Calculated properties

Within PBE0, MnIrSn (F-43m) is found to have a spin moment per Mn atom of 4.19 Bohr magnetons. As measured, KMgF3 (Pm-3m) has an electronic permittivity of 1.85 (single crystal, infrared reflectivity at room temperature). perovskite potassium magnesium fluoride (lattice parameters and atomic positions from r2SCAN+rVV10) was studied in r²SCAN, where its high-frequency dielectric constant equals 2.03.